| Formula | Symmetry | Case | Theory | Calculated bandgap energy [eV] | experiment |
|---|---|---|---|---|---|
| In2Al4N5P | P3m1 | -0.5% biaxial strain in the (0001) plane | DFT (PBEsol) | 0.00 | - |
| HfZrSnSe₆ | P3m1 | - | r2SCAN+D3(BJ) | 0.68 | - |
| SnTe₂ | P6₃mc | - | HSEsol | 0.00 | - |
| Al₃P₂As | P3m1 | - | GW (G₀W₀@LDA) | 1.84 | - |
| α-WO₃ | P4/nmm | - | DFT (PBE) | 0.65 | WO3 (monoclinic, P21/c): band gap = 2.8 eV |
| TaW₂N₃ | P6̄2c | +2.4% biaxial strain in (0001), no Poisson relaxation | r2SCAN meta-GGA | 0.00 | - |
| Hf₂ZrTiO₈ | C2/m | (001) plane strained biaxially by -2.25% | r2SCAN meta-GGA | 2.99 | - |
| WTiO₄ | Cmmm | under 6 GPa | optB88-vdW | 0.00 | - |
| HfNb₃N₄ | Pmm2 | - | r2SCAN meta-GGA | 0.00 | - |
| CdTe | - | strained +3% in shear between [110] and [001] | HSE06@PBE | 1.37 | unstrained CdTe (cubic, F-43m): band gap = 1.45 eV |
| GaAlSbBi | Pmm2 | - | DFT-LDA | 0.00 | - |
| NiAgAl₃ | P3m1 | - | DFT (PBE) | 0.00 | - |
| rock-salt LiI | - | - | GW (G₀W₀@PBE) | 6.12 | band gap = 6.1 eV (NaCl structure) |
| Cd₃HgSTe₃ | Imm2 | - | HSE06 hybrid DFT | 1.09 | - |
| ScInAlN₃ | P3m1 | uniaxial strain ε = -1.5% along [11̄00] | HSE06 hybrid DFT | 2.89 | - |
| BP | P-6m2 | started as P-6m2 | HSE03 | 0.84 | BP (adamantine, F-43m): band gap = 2.0 eV (300 K) |
| B20 MnSi | - | uniaxial strain ε = -1.6% along [111] | DFT (PBE) | 0.00 | unstrained MnSi (P213): band gap = 0 eV (a metal, no gap) |
| Au₂CuSn | F4̄3m | under 1.5 GPa | optB86b-vdW | 0.00 | - |
| ScSe | Fm3̄m | using the YSe cell parameters | PW91 | 0.00 | - |
| wurtzite HgTe | P6₃mc | using the CdTe cell parameters | HSE03 | 0.00 | unstrained HgTe (phase not stated): band gap = 0.0 eV (zero-gap material) |
| NaNS₂ | Imm2 | - | HSE06@PBE | 1.46 | - |
| zinc-blende GaP | F-43m | - | GW (G₀W₀@PBE) | 2.07 | band gap = 2.35 eV (an indirect gap, at 1.3 K) |
| Hg₄SeTe₂S | Aem2 | -2.25% biaxial strain in (001), no Poisson relaxation | DFT (PBEsol) | 0.00 | - |
| NbWS₃Se | P3m1 | (0001) plane strained biaxially by -0.8% | GFN1-xTB (tight binding) | 0.00 | - |
| ordered Ge₁.₅Si₁.₅N₄ | P6̄ | (0001) plane strained biaxially by +1.5% | DFT (PBE) | 2.64 | - |
| AgReO₄ scheelite | - | - | PBEsol0 | 4.65 | - |
| AgNiAsCl | R3m | under 10 GPa | PBE+rVV10L | 0.00 | - |
| ordered Ge₀.₅Si₀.₅P | P3m1 | - | optB88-vdW | 1.02 | - |
| sellaite (MgF₂) | - | uniaxial strain ε = -3% along [100] | r2SCAN meta-GGA | 8.09 | unstrained MgF2 (P42/mnm): band gap = 12.0 eV |
| Ba₃ZrTi₂O₉ | P3̄m1 | - | DFT (PBEsol) | 2.16 | - |
| MgZnO2 | P3m1 | +2.4% uniaxial strain along [0001] | DFT-LDA | 1.79 | Mg0.5Zn0.5O (alloy): band gap = 4.5 eV (film) |
| θ-Al₂O₃ | C2/m | - | DFT (PBEsol) | 4.37 | band gap = 7.4 eV (θ) |